First-principles data

- ScZrN2 (R-3m): r2SCAN, quasi-harmonic to first order αV/3 at 300 K (r2SCAN) 6.8 10⁻⁶/K, mean αL (r²SCAN, 300–1000 K) 8.1 10⁻⁶/K, average Grüneisen parameter at 300 K (r2SCAN) 1.70, r2SCAN thermal pressure coefficient at 300 K 4.68 MPa/K
- LiBaF3 (Pm-3m): r2SCAN, quasi-harmonic to first order αV/3 at 300 K (r2SCAN) 27.6 10⁻⁶/K, average Grüneisen parameter at 300 K (r2SCAN) 2.21, r2SCAN thermal pressure coefficient at 300 K 6.28 MPa/K
- wurtzite AlP (P63mc): r2SCAN, quasi-harmonic to first order αV/3 at 300 K (r2SCAN) 3.5 10⁻⁶/K, mean αL (r²SCAN, 300–1000 K) 4.5 10⁻⁶/K, average Grüneisen parameter at 300 K (r2SCAN) 0.56 [measured: AlP (zinc blende, F-43m): linear thermal expansion coefficient 4.5 10⁻⁶/K]
- corundum-type Ti2O3 (R-3c): r2SCAN+rVV10, quasi-harmonic to first order αV/3 at 300 K (r2SCAN) 5.8 10⁻⁶/K, mean αL (r²SCAN, 300–1000 K) 7.3 10⁻⁶/K, average Grüneisen parameter at 300 K (r2SCAN) 1.29 [measured: linear thermal expansion coefficient 26 10⁻⁶/K (along c, 283 to 333 K), Grüneisen parameter 1.13]
- TiWRe2 (Fm-3m): r2SCAN, quasi-harmonic to first order αV/3 at 300 K (r2SCAN) 4.8 10⁻⁶/K, mean αL (r²SCAN, 300–1000 K) 5.1 10⁻⁶/K, average Grüneisen parameter at 300 K (r2SCAN) 1.69
- Tm3ScNi8Sn4 (Pmm2): r2SCAN, quasi-harmonic to first order αV/3 at 300 K (r2SCAN) 11.9 10⁻⁶/K, mean αL (r²SCAN, 300–1000 K) 12.3 10⁻⁶/K, average Grüneisen parameter at 300 K (r2SCAN) 1.75, r2SCAN thermal pressure coefficient at 300 K 4.21 MPa/K
- B20 CoSi: r2SCAN, quasi-harmonic to first order αV/3 at 300 K (r2SCAN) 8.7 10⁻⁶/K, mean αL (r²SCAN, 300–1000 K) 9.8 10⁻⁶/K, average Grüneisen parameter at 300 K (r2SCAN) 1.86, r2SCAN thermal pressure coefficient at 300 K 6.20 MPa/K [measured: linear thermal expansion coefficient 10.6 10⁻⁶/K (300 to 1073 K)]
- Li2AgCl3 (P-3m1): r2SCAN, quasi-harmonic to first order αV/3 at 300 K (r2SCAN) 42.1 10⁻⁶/K, average Grüneisen parameter at 300 K (r2SCAN) 2.11, r2SCAN thermal pressure coefficient at 300 K 4.45 MPa/K
- Rb2LuSi4O10F (P21/m): r2SCAN, quasi-harmonic to first order αV/3 at 300 K (r2SCAN) 9.9 10⁻⁶/K, mean αL (r²SCAN, 300–1000 K) 11.2 10⁻⁶/K, average Grüneisen parameter at 300 K (r2SCAN) 0.86, r2SCAN thermal pressure coefficient at 300 K 1.61 MPa/K
- epsilon-TiH2: r2SCAN, quasi-harmonic to first order αV/3 at 300 K (r2SCAN) 7.2 10⁻⁶/K, mean αL (r²SCAN, 300–1000 K) 12.7 10⁻⁶/K, average Grüneisen parameter at 300 K (r2SCAN) 1.31 [measured: TiH2 (Fm-3m): linear thermal expansion coefficient 12.53 10⁻⁶/K (powder, 303 to 673 K, in-situ EXAFS)]
- Mg3Rh4As (Im-3m): r2SCAN, quasi-harmonic to first order αV/3 at 300 K (r2SCAN) 13.3 10⁻⁶/K, mean αL (r²SCAN, 300–1000 K) 14.1 10⁻⁶/K, average Grüneisen parameter at 300 K (r2SCAN) 2.27, r2SCAN thermal pressure coefficient at 300 K 6.07 MPa/K
- Eu3ErGa2 (Pmc21): r2SCAN, quasi-harmonic to first order αV/3 at 300 K (r2SCAN) 14.6 10⁻⁶/K, mean αL (r²SCAN, 300–1000 K) 14.8 10⁻⁶/K, average Grüneisen parameter at 300 K (r2SCAN) 0.86, r2SCAN thermal pressure coefficient at 300 K 1.24 MPa/K
- La3Te4Br (Pnma): r2SCAN, quasi-harmonic to first order αV/3 at 300 K (r2SCAN) 4.0 10⁻⁶/K, average Grüneisen parameter at 300 K (r2SCAN) 0.22, r2SCAN thermal pressure coefficient at 300 K 0.25 MPa/K, linear thermal expansion coefficient along the a axis at 300 K (r2SCAN) -23.7 10⁻⁶/K, axial thermal expansivity along b at T = 300 K from r²SCAN 20.0 10⁻⁶/K, c-axis CTE at 300 K (r2SCAN) 15.7 10⁻⁶/K
- Li2SiF6 (P321): r2SCAN, quasi-harmonic to first order αV/3 at 300 K (r2SCAN) 32.5 10⁻⁶/K, average Grüneisen parameter at 300 K (r2SCAN) 1.45, r2SCAN thermal pressure coefficient at 300 K 4.60 MPa/K
- CsKMg2F6 (Pm-3m): r2SCAN, quasi-harmonic to first order αV/3 at 300 K (r2SCAN) 20.1 10⁻⁶/K, average Grüneisen parameter at 300 K (r2SCAN) 1.63, r2SCAN thermal pressure coefficient at 300 K 4.30 MPa/K
- NiGa5 (I4/mcm): r2SCAN, quasi-harmonic to first order αV/3 at 300 K (r2SCAN) 18.9 10⁻⁶/K, average Grüneisen parameter at 300 K (r2SCAN) 1.94, r2SCAN thermal pressure coefficient at 300 K 4.90 MPa/K
- BaTb2MgO5 (Pnma): r2SCAN, quasi-harmonic to first order αV/3 at 300 K (r2SCAN) 10.2 10⁻⁶/K, mean αL (r²SCAN, 300–1000 K) 11.4 10⁻⁶/K, average Grüneisen parameter at 300 K (r2SCAN) 1.67, r2SCAN thermal pressure coefficient at 300 K 4.05 MPa/K